Crystal; Symmetry; System; Method; Calculated minimum direct band gap [eV]; experimental value
SSeZr; P63mc; -; HSE06@PBE; 2.305; -
S5Sn4Zn; I4/mmm; -; DFT (r2SCAN); 0.721; -
ZnSnO3; R32; -1.2% biaxial strain in the (0001) plane; HSE06@PBE; 2.870; unstrained ZnSnO3 (R-3): band gap 3.7 eV (powder, optical absorption)
AlN3Sc2; P-3m1; -; DFT (LDA); 1.763; -
wurtzite CdS; P63mc; -; DFT (PBE); 1.203; band gap 2.42 eV (hexagonal)
zinc-blende GaP; -; -; GW (G0W0 from PBE); 2.774; smallest direct gap 2.78 eV (zincblende, 300 K)
Cd3Se2Te; Cmc21; -; PBEsol+D3; 0.209; -
GeSi3; P2/m; -; DFT (PBE); 0.445; -
GaInO3; R3c; uniaxial strain ∥ [11-20]: +1.6%, transverse dimensions constant; HSE06@PBE; 3.229; unstrained GaInO3 (β-Ga2O3 type, C2/m): band gap 3.3 eV (approximate)
rock-salt ClCs; -; -; DFT (PBEsol); 4.754; ClCs (Pm-3m): band gap 8.3 eV
MgO2Zn; Cm; -; DFT (PBEsol); 1.867; MgO2Zn (alloy, P63mc): band gap 4.5 eV (film)
CdS2Zn; P3m1; -; r²SCAN+D3(BJ); 1.838; -
Mg2SSe; R-3m; under biaxial strain of -1.2% in the (11-20) plane; PBEsol+D3(BJ); 2.821; -
Nb2O5; P21/m; uniaxial strain ∥ [100]: +2.4%, transverse dimensions constant; GLLB-SC; 5.044; unstrained Nb2O5 (orthorhombic, Pbam): band gap 3.5 eV
zinc-blende AsGa; F-43m; pressure: 3 GPa; GW (G0W0 from PBE); 1.562; AsGa (zincblende, F-43m) at ambient pressure: band gap 1.42 eV (300 K, spectroscopic ellipsometry)
Cu6Hg3As4S12; R3; -3% uniaxial strain along [0001], other dimensions held; HSEsol; 1.373; -
BN; P-6m2; -; B3LYP; 6.205; BN (hexagonal (h-BN), P63/mmc): smallest direct gap 6.45 eV (film, doped, 300 K, photocurrent excitation spectroscopy)
Ge5Si3; R3m; -; B3LYP; 1.754; -
AlAs3In2; P3m1; -; DFT (r2SCAN); 0.690; -
AlBN2; P3m1; -1.2% [0001] uniaxial strain; PBE0@PBE; 7.299; -
AsF6Li; R-3; -3% [11-20] uniaxial strain; PBE0@PBE; 8.411; -
rock-salt MgS; Fm-3m; -; hybrid DFT (HSE06); 4.934; -
Ag2S; Pn-3m; -; GW (G0W0 from PBE); 2.692; Ag2S (P21/c): band gap 1.0 eV (diffuse reflectance spectroscopy)
BaCaO6Ti2; P4/mmm; shear strain of +3.6% between the [110] and [001] directions; hybrid DFT (HSE06); 3.560; -